Calculated properties

GeSnSe4 (space group Imma) by MACE-MPA-0 (machine-learned potential) => arithmetic mean of the Voigt and Reuss shear moduli 16.11 GPa, E_Hill 41.56 GPa, ν (Hill average) 0.289, longitudinal sound velocity vl (polycrystalline) 3.166 km s⁻¹, transverse wave speed cT in a polycrystalline solid 1.723 km s⁻¹, Debye temperature derived from elastic moduli 193.5 K
Fe5Co2Pd3 (space group P4/mmm) by MACE-MPA-0 (machine-learned potential) => arithmetic mean of the Voigt and Reuss shear moduli 62.58 GPa, E_Hill 166.4 GPa, C11 245.7 GPa, C12 80.59 GPa, C13 153.8 GPa, C33 206.1 GPa
RuAl2 (space group Fddd) by PET-OMat-S (machine-learned potential) => arithmetic mean of the Voigt and Reuss shear moduli 91.73 GPa, E_Hill 232.0 GPa, ν (Hill average) 0.264, longitudinal sound velocity vl (polycrystalline) 6.856 km s⁻¹, transverse wave speed cT in a polycrystalline solid 3.881 km s⁻¹, Debye temperature derived from elastic moduli 532.0 K [measured: Debye temperature = 520 K (orthorhombic TiSi2 type, ceramic, from elastic constants, ultrasonic pulse echo)]
PbCdSe2 (space group R-3m) by PET-OMAD-S (machine-learned potential) => arithmetic mean of the Voigt and Reuss shear moduli 23.77 GPa, E_Hill 62.61 GPa, C11 84.78 GPa, C12 40.99 GPa, C13 43.39 GPa, C33 88.37 GPa
GaAs (gallium monoarsenide), at the lattice parameters of GaP by DFT (LDA) => arithmetic mean of the Voigt and Reuss shear moduli 48.93 GPa, E_Hill 129.6 GPa, C11 165.3 GPa, C12 101.3 GPa, C44 65.03 GPa [measured: unstrained GaAs (F-43m): shear modulus = 48.7 GPa, Young's modulus = 119 GPa (single crystal), C11 = 118.8 GPa (single crystal, 300 K), C44 = 59.5 GPa (298 K); unstrained GaAs (zincblende, F-43m): C12 = 53.72 GPa (single crystal, 298 K, adiabatic)]
Sc3Y2AlN6 (space group P3m1) by PET-MAD-S 1.6 (machine-learned potential) => arithmetic mean of the Voigt and Reuss shear moduli 52.53 GPa, E_Hill 138.9 GPa, C11 185.2 GPa, C12 142.9 GPa, C13 85.90 GPa, C33 183.3 GPa
cubic perovskite cesium trichlorostannate by PET-OMat-S (machine-learned potential) => arithmetic mean of the Voigt and Reuss shear moduli 9.29 GPa, E_Hill 24.45 GPa, C11 48.10 GPa, C12 9.12 GPa, C44 5.37 GPa, ν (Hill average) 0.316
MnPt2Co9 (space group P-3m1) by SevenNet-l3i5 (machine-learned potential) => arithmetic mean of the Voigt and Reuss shear moduli 91.52 GPa, E_Hill 235.5 GPa, C11 357.6 GPa, C12 120.8 GPa, C13 81.29 GPa, C33 374.7 GPa
CaInGe (space group P-62m) by PET-OMAD-S (machine-learned potential) => arithmetic mean of the Voigt and Reuss shear moduli 18.26 GPa, E_Hill 48.69 GPa, C11 71.03 GPa, C12 37.81 GPa, C13 36.79 GPa, C33 72.12 GPa
In2GaAlAs4 (space group P-42m), at the lattice parameters of In2GaAlSb4 by DFT-PBE (remark: doubtful) => arithmetic mean of the Voigt and Reuss shear moduli 20.84 GPa, E_Hill 42.48 GPa, C11 37.45 GPa, C12 4.64 GPa, C13 1.84 GPa, C33 41.02 GPa
wurtzite BAs (space group P63mc) by MACE-MPA-0 (machine-learned potential) => arithmetic mean of the Voigt and Reuss shear moduli 81.88 GPa, E_Hill 210.9 GPa, C11 268.7 GPa, C12 114.1 GPa, C13 90.45 GPa, C33 369.7 GPa [measured: BAs (cubic, F-43m): Young's modulus = 388 GPa (single crystal); BAs (zinc blende, F-43m): shear modulus = 128 GPa (single crystal, from measured elastic constants)]
InN (indium mononitride) by PBE+D3(BJ) (remark: doubtful) => arithmetic mean of the Voigt and Reuss shear moduli 51.06 GPa, E_Hill 135.2 GPa, C11 203.3 GPa, C12 101.9 GPa, C13 82.91 GPa, C33 211.9 GPa [measured: C12 = 104 GPa (298 K); InN (P63mc): C11 = 225 GPa (film, grazing-incidence inelastic x-ray scattering), C13 = 108 GPa (film, grazing-incidence inelastic x-ray scattering), C33 = 265 GPa (film, grazing-incidence inelastic x-ray scattering)]
BiAsSeTe2 (space group R3m) by PBE+D3(BJ) => arithmetic mean of the Voigt and Reuss shear moduli 27.44 GPa, E_Hill 67.60 GPa, C11 92.14 GPa, C12 20.54 GPa, C13 28.33 GPa, C33 50.59 GPa
KBO2 (potassium metaborate) (space group Fd-3m) by PET-OMat-S (machine-learned potential) => arithmetic mean of the Voigt and Reuss shear moduli 98.80 GPa, E_Hill 242.8 GPa, C11 241.7 GPa, C12 102.8 GPa, C44 125.1 GPa
Ga4P2AsSb (space group R3m), at the lattice parameters of In4P2AsSb by MACE-MPA-0+D3(BJ) (machine-learned potential) => arithmetic mean of the Voigt and Reuss shear moduli 24.92 GPa, E_Hill 52.08 GPa, C11 56.60 GPa, C12 5.06 GPa, C13 -0.81 GPa, C33 52.27 GPa
LiLaCdSb2 (space group Pmmm) by PET-OMat-S (machine-learned potential) => arithmetic mean of the Voigt and Reuss shear moduli 23.16 GPa, E_Hill 58.18 GPa, ν (Hill average) 0.256, longitudinal sound velocity vl (polycrystalline) 3.357 km s⁻¹, transverse wave speed cT in a polycrystalline solid 1.923 km s⁻¹, Debye temperature derived from elastic moduli 213.1 K